Computed values

formula  symmetry  case  expt.  theory  remark  volume [Å³/atom]
In4Ga2P5As  P3m1, #156  uniaxial strain ε = +1.5% along [1-100]  -  HSE06  -  25
AuS2Cl  C222_1, #20  -  -  LDA  -  23
Ag3GeF7  R3m, #160  -  -  SevenNet-l3i5 (machine-learned potential)  -  14
Nb5Ag2  I4/mmm, #139  (110) biaxial strain, ε = +1.2%  -  r2SCAN  -  18
MgZrPt4Ga2  Amm2  +2% biaxial strain in the (001) plane  -  PET-OMAD-S (machine-learned potential)  doubtful: the cell isn't fully relaxed  16
BeMnS2  I-42d, #122  under an applied pressure of 3 GPa  -  WC  -  16
lithium orthotantalate  Pmn2_1, #31  under an applied pressure of 2.5 GPa  Li3TaO4 (C2/c) at ambient pressure: volume = 9.43 Å³/atom (293 K, diffraction)  PET-MAD-S 1.6 (machine-learned potential)  -  10
krypton  Fm-3m, #225  -  -  optB86b-vdW  -  45
Ti2V2Si2C  Cm  -  -  r2SCAN  -  13
ScZr2In3  Cmmm, #65  -  -  r2SCAN  -  22
ZrTi4Se10  P-3m1  -  -  HSE06+D3(BJ)  -  21
CdTl4P4Se  R3m, #160  uniaxial strain ε = +3.6% along [1-100]  -  BEEF-vdW  -  30
zinc blende cobalt mononitride  -  -  -  rSCAN  -  9
C7H7IN2Se  P-1, #2  under an applied pressure of 2 GPa  -  HSE06+D3  -  11
La4TiPS2  P2/m, #10  -  -  r2SCAN  -  28
Ti5NbNi6  Immm, #71  -  -  r2SCAN  -  13
PbZnS2  I-42d, #122  -  -  r2SCAN  -  24
Ba3CdO4  Amm2, #38  -  -  PBEsol  -  20
Au2AgSb  P4/mmm, #123  -  -  HSE06  -  19
C40 molybdenum disilicide  -  -  MoSi2 (I4/mmm): volume = 13.42 Å³/atom (diffraction)  SevenNet-0 (machine-learned potential)  -  14
NbMoPtNi  Pmmm, #47  -  -  PBEsol  -  14
Pd3InSn2  P-6m2, #187  under an applied pressure of 2 GPa  -  PET-OMat-S (machine-learned potential)  -  21
Sn3Ga  Pm-3m, #221  -  -  AM05  -  24
lanthanum lutetium oxide  Pm-3m, #221  -  -  revTPSS  -  14
HfTaZr  Imma, #74  -  -  PET-MAD-S 1.6 (machine-learned potential)  -  22
TiAg2Al  P4/mmm, #123  -  -  rMS-RPBEl  -  17
C3H5N3O4  Cc, #9  -  volume = 9.47 Å³/atom (173 K, diffraction)  r²SCAN+D3(BJ)  -  9
MgZn2HgSe4  I-4, #82  -  -  PBEsol  -  25
BiTaSe4  C2/m, #12  -  -  rev-vdW-DF2  -  26
NbW3S7Se  P3m1, #156  under an applied pressure of 1 GPa  -  GFN1-xTB (tight binding)  -  17
Ag4Tl4S6TeSe  P1, #1  uniaxial strain ε = +2.4% along [001]  -  PBEsol  -  26
carbon diselenide  P4_2/mnm, #136  under an applied pressure of 1.5 GPa  -  PET-MAD-S 1.6+D3(BJ) (machine-learned potential)  -  26